Computed values

compound; space group; case; method; remark; result; expt.
(0001) Ag3Cu surface; P63/mmc, no. 194; 9.1 Å thin film; PBEsol; -; WF 4.65 eV; -
tantalum(IV) oxide; P21/c, no. 14; -; r2SCAN; -; "lattice parameter a 5.689 Å; lattice parameter b 4.850 Å; lattice parameter c 5.689 Å; density 10.11 g/cc; mean nearest-neighbour distance 1.970 Å; β (conventional cell) 117.0 deg"; TaO2 (tetragonal, P42/mnm): density 10 g/cm³ (298 K)
V6MoSi; Pm-3, no. 200; -; OFR2; -; D(E) averaged from about 0.4 eV below to about 0.4 eV above E_F 0.930 states/eV per atom; -
ZrIr2Cu; P4/mmm, no. 123; neutral carbon interstitial, 32-atom cell, μ_i = μ_i(pure element); r²SCAN+SOC; doubtful; formation energy E_f 0.14 eV; -
(010) Cu2GeO3 surface; Cc, no. 9; 10.6 Å thin film; HSE06; -; "mean nearest-neighbour distance 1.789 Å; film thickness measured between the outermost atomic centers 9.595 Å; closest atom–atom distance 1.688 Å"; -
(11-20) TiTaZnC surface; R3m, no. 160; 4.6 Å thin film; PBEsol; -; surface energy per unit area 2.63 J m-2; -
HoAu2In; Fm-3m; -; WC; -; net spin moment 0.89 μ_B/atom; -
(110) Ca4Au5In surface; P4/mmm, no. 123; 10.1 Å thin film; r²SCAN+SOC; doubtful; D(E) averaged from about 0.2 eV below to about 0.2 eV above E_F 0.642 states/eV per atom; -
Ta6CoC3S6; C2/m, no. 12; neutral carbon vacancy (site 1 of 2), 32 atoms/cell; r2SCAN; -; "average outward displacement of the defect's nearest neighbors 0.064 Å; maximum host-atom displacement 0.089 Å"; -
YScCu2O4; P-3m1, no. 164; -; MACE-MPA-0+D3(BJ) (machine-learned potential); -; "C44 11.55 GPa; Poisson's ratio (Voigt–Reuss–Hill average) 0.381; speed of sound (longitudinal, polycrystalline) 5.935 km/s; transverse acoustic velocity v_T in polycrystalline form 2.606 km/s; Θ_D (elastic) 362.3 K"; -
(11-20) BaZn2Al surface; R-3m, no. 166; 8.8 Å thin film; r²SCAN+SOC; -; WF 3.19 eV; -
3R-molybdenum(IV) sulfide; -; rhodium-for-molybdenum substitution, doped with 7.69% rhodium; PBEsol+SOC; -; "total spin moment m_s of the cell 2.959 μB; highest spin magnetic moment among all atomic sites 0.609 μB; magnitude of the largest atomic orbital magnetic moment 0.010 μB"; -
TiMoAl4; I-4m2, no. 119; neutral molybdenum vacancy, 48 atoms/cell; r2SCAN; -; D(E) averaged from about 0.4 eV below to about 0.4 eV above E_F 0.511 states/eV per atom; -
(100) SrAu2ZnGa surface; I-4m2, no. 119; 10.7 Å thin film; HSE06; -; D(E) averaged from about 0.2 eV below to about 0.2 eV above E_F 0.455 states/eV per atom; -
MgYPd4SnPb; C2/m; -; SevenNet-0 (machine-learned potential); -; B_0 92 GPa; -
ordered GeS0.25Se0.75; P21/m, no. 11; isolated sheet, 2-layer slab; LDA; -; VBM depth below vacuum 5.03 eV; -
HfTa5W6; C2/m, no. 12; neutral tungsten vacancy (14-fold site), 24-atom cell, μ_i = μ_i(pure element); mBEEF; doubtful: it includes the strain energy of another functional's geometry; formation energy E_f 2.94 eV; -
BaCaC2O6; P21/m; -; r2SCAN; -; "lattice parameter a 6.541 Å; lattice parameter b 5.248 Å; lattice parameter c 8.092 Å; density 3.703 g/cc; mean nearest-neighbour distance 1.532 Å; β (conventional cell) 106.2 deg"; a = 6.55, b = 5.244, c = 8.109 Å (barytocalcite, monoclinic, single crystal, 293 K, single-crystal XRD, on the paper's own axes), density 3.65 g/cm³ (barytocalcite, calculated from X-ray cell)
TaMn2Co3; Cmmm, no. 65; -; WC; -; net spin moment 1.61 μ_B/atom; -
ordered Mg0.25Cd0.5Zn0.25Te0.25S0.75; Cm, no. 8; -; HSE06; -; E_f -0.87 eV atom⁻¹; -
wurtzite carborundum; -; iridium-for-silicon substitution, doped with 6.25% iridium; PBEsol; doubtful; "total spin moment m_s of the cell 0.483 μB; highest spin magnetic moment among all atomic sites 0.107 μB"; -
(10-10) YRh2Sn surface; P63/mmc, no. 194; 11.5 Å thin film; PBEsol; -; WF 3.96 eV; -
B2NP; Pmc21; (110) surface, 5.0 Å film; HSE06; -; EA 2.74 eV; -
Sr2Ag2In; -; thin film exposing the (101) face, slab thickness of about 9 Å, surface indexed in the ordered cell; HISS; -; WF 2.69 eV; -